At the PBE+D3 level, orthorhombic ordered GaP₀.₂₅As₀.₇₅ (space group Amm2) (+3.6% strain applied along the [100] axis) shows a theoretical smallest direct gap of 0.338 eV. In experiments on GaP0.25As0.75 (alloy, F-43m), the band gap is 1.72 eV (film, photoluminescence).

At the GW (G0W0 from PBE) level, cubic ordered Sn₀.₁₂₅Si₀.₈₇₅ (space group P-43m) shows a theoretical band gap of 0.69 eV.

At the HSE03 level, MgCd4O5 (space group Cm) (+2% uniaxial strain along [010]) shows a theoretical band gap of 1.32 eV.

According to PBE, rhombohedral SnNb₃Ti₃Sb (space group R3) (lattice fixed to that of Zr₃Nb₃SnSb) has a theoretical band gap of 0.00 eV.

At the PBE level, hexagonal Na₂S (sodium sulfide) (space group P6₃/mmc) shows a volume of 21.0 Å³ per atom. Experimentally, Na2S (Fm-3m) has a volume of 23.39 Å³/atom (diffraction).

At the PBE+D3 level, triclinic Te₂Se₇ (space group P1) (external pressure of 1 GPa) (remark: doubtful: the gap is so narrow that the bands may be crossed or inverted) shows a theoretical smallest direct gap of 0.144 eV.

According to PBEsol, a sheet of Hf2Zr2Se4Te3S has a lattice constant a of 7.511 Å, a lattice constant b of 13.03 Å, a mean distance to the nearest neighbour of 2.664 Å, a height between the outermost atoms of 3.439 Å, a shortest distance from Hf to its first shell of neighbours of 2.513 Å and a longest distance from Hf to its first shell of neighbours of 2.886 Å.

At the SevenNet-l3i5 (machine-learned potential) level, tetragonal ordered Mg₀.₂₅Hg₀.₅Zn₀.₂₅Se (space group I-42m) shows a formation energy of -0.57 eV per atom.

At the PBEsol level, tetragonal MnLaSi (space group P4/nmm) (AFM, alternating (100) planes) shows a net magnetic moment of 0.00 μB per atom. Experimentally, MnLaSi (PbFCl type, P4/nmm) has a saturation moment per atom of 0.08 μB.

According to PBE, cubic ordered Mg₀.₅Zn₀.₅Sc₂O₄ (space group F-43m) has a hole mass (harmonic mean over directions) of 1.082 m_e.

At the PBE+D3 level, cubic GaMg₂Li (space group Fm-3m) shows a volume of 18.2 Å³ per atom. In the lab, it shows a volume of 17.72 Å³/atom (diffraction).

At the PBE level, LiNbO3-type magnesium metasilicate shows an elastic constant C13 of 98.87 GPa, an elastic constant C33 of 359.7 GPa, an elastic constant C44 of 126.0 GPa, a Poisson's ratio (Hill average) of 0.235, a longitudinal speed of sound in a polycrystal of 10.14 km/s and a transverse speed of sound in a polycrystal of 5.968 km/s. Experiment gives MgSiO3 (Pbca) a Poisson's ratio of 0.215 (295 K, Voigt-Reuss-Hill average of measured elastic constants). Experiment gives MgSiO3 (perovskite, Pnma) a longitudinal speed of sound of 10.94 km/s (298 K) and a transverse speed of sound of 6.49 km/s (298 K, ultrasonic).

At the PBE level, monoclinic Pd₇Pt₇Li₂ (space group Cm) (biaxial ε∥ = -1.6%, (010) plane) shows a density of states within about 0.4 eV of the Fermi level of 1.058 states/eV per atom, an energy relative to the unstrained cell of 7.795 meV/atom and a mean in-plane stress, positive in tension of -4.885 GPa.

At the GLLB-SC level, BeZnSeTe (space group P3m1) (+3% biaxial strain in the (0001) plane) shows a theoretical smallest direct gap of 2.481 eV.

At the PBEsol level, a two-dimensional (2D) nanosheet of Sc₅SbSe₉ shows a theoretical smallest direct gap of 1.167 eV.

According to Stillinger-Weber (force field), trigonal Zn₆Te₅Se (space group P31m) has a lowest optical phonon at the zone centre (negative if imaginary) of 63.20 cm⁻¹.

According to PBEsol, tetragonal Ga₂InP₃ (space group I-4m2) has a shear modulus (Hill average) of 43.91 GPa, a Young's modulus (Hill average) of 110.9 GPa, an elastic constant C11 of 144.6 GPa, an elastic constant C12 of 30.18 GPa and an elastic constant C13 of 57.83 GPa.

According to GFN1-xTB (tight binding), orthorhombic PbSe (lead selenide) (space group Cmcm) (remark: doubtful: it relaxed to a cell whose proportions differ from the given one's by over 8%; without LO-TO splitting) has a highest zone-center phonon frequency of 188 cm⁻¹.

According to PBE, cubic zinc sulfide (remark: without LO-TO splitting) has a highest zone-center phonon frequency of 261 cm⁻¹. In experiments on it, the highest zone-centre phonon is 277 cm⁻¹ (Raman scattering at room temperature).

At the HSE06@PBE level, triclinic BPO₄ (boron phosphate) (space group P1) (biaxial ε∥ = -2%, (001) plane) shows a theoretical band gap of 7.71 eV.

At the PBE level, a two-dimensional (2D) nanosheet of ordered SnS₀.₅Se₀.₅ (in-plane uniaxial ε = +3.2%, ⊥ shortest lattice translation, other dimensions kept constant) shows a mean distance to the nearest neighbour of 2.677 Å, a height between the outermost atoms of 8.412 Å, a shortest distance from S to its first shell of neighbours of 2.614 Å and a longest distance from S to its first shell of neighbours of 2.705 Å.

At the SevenNet-0 (machine-learned potential) level, hexagonal Co₃Ti₃Ge₂Si (space group P-6) shows a shear modulus (Hill average) of 49.05 GPa, a Young's modulus (Hill average) of 134.2 GPa, an elastic constant C11 of 215.2 GPa, an elastic constant C12 of 130.2 GPa, an elastic constant C13 of 152.2 GPa and an elastic constant C33 of 241.7 GPa.

At the SCAN level, tetragonal AlFeLa₂O₆ (space group P4/mmm) (external pressure of 8 GPa) shows a density of states within about 0.2 eV of the Fermi level of 0.211 states/eV per atom and a spin polarisation near the Fermi level of -40.20 %.

According to MACE-MPA-0 (machine-learned potential), ilmenite-type lithium niobate (space group R-3) has a volume of 11.7 Å³ per atom. Experimentally, it has a volume of 11.26 Å³/atom (diffraction).